Computed values

compound & symmetry & case & expt. & method & remark & calculated band gap [eV] \\
\hline
Na2TaNbO6 & R3 & shear strain of +2.25% between the [1-100] and [0001] directions & - & PBEsol & doubtful: the k-points may have missed a band edge, or a crossing of bands & 4.29 \\
hcp Fe & P63/mmc & - & Fe (phase not stated): band gap 0 eV (a metal, no gap) & WC & doubtful & 0.00 \\
orthorhombic tungsten(IV) telluride & - & shear strain of +2.25% between the [010] and [100] directions & WTe2 (1T' monolayer, Pmn21): band gap 0.06 eV (monolayer, film, ARPES) & r²SCAN+D3(BJ) & - & 0.00 \\
InGaAlSb3 & P63mc & - & - & LAK & - & 0.33 \\
GeHf5N8 & R-3m & - & - & HSE06@PBE & - & 1.61 \\
A15 Nb3Au & - & same cell size and shape as Nb3Rh & unstrained Nb3Au (Pm-3n): band gap 0 eV (a metal, no gap) & PBE & - & 0.00 \\
Co3NiSi8 & Pm-3m & uniaxial strain ∥ [110]: +1% & - & LDA & - & 0.00 \\
BaAl2ZrO6 & R32 & at 12 GPa & - & RPBE & - & 3.15 \\
SnPb8Si & Cm & - & - & r2SCAN & - & 0.00 \\
BaCaMg4As4 & P2/m & - & - & PBEsol & - & 1.04 \\
W2S3Se & - & 2D form & - & LDA & - & 1.87 \\
orthorhombic caesium lead bromide & - & biaxially strained by +2.4% in the (001) plane, cell otherwise fixed & - & PBE0 & - & 4.36 \\
CdZn2O3 & P63mc & uniaxial strain ∥ [0001]: +1.6% & - & HSE06@PBE & - & 1.60 \\
Zr4Al2CN & P-3m1 & - & - & MS2 & - & 0.00 \\
orthorhombic TiNiSi & - & biaxial ε_∥ = +1%, (001) plane & - & r2SCAN & - & 0.00 \\
HfNbW2Mo2 & Imm2 & same cell size and shape as HfZrW2Mo2 & - & PBEsol & - & 0.00 \\
Zn3SSeTe & Cm & uniaxial strain ∥ [010]: -1.6% & - & revPBE+D3(BJ) & - & 1.25 \\
TiHf2NbO8 & P2 & uniaxial strain ∥ [010]: +1.5% & - & PBE & - & 0.00 \\
tetragonal La2CoO4 & I4/mmm & - & - & PW91 & - & 0.00 \\
MoVP2I2 & P-6m2 & - & - & r2SCAN & - & 0.00 \\
GeSi7 & Pm & -1.2% uniaxial strain along [001] & - & PBEsol & doubtful: the gap is so narrow that the bands may be crossed or inverted & 0.13 \\
ZrWO5 & C2 & C2 configuration & - & r²SCAN+rVV10 & - & 1.89 \\
WMoS4 & P-6m2 & - & WMoS4 (alloy, P63/mmc): band gap 1.4 eV (photoluminescence at ambient conditions) & LDA & - & 0.86 \\
HfTiV2O8 & Pm & biaxial ε_∥ = -1%, (001) plane & - & PBEsol & - & 0.00 \\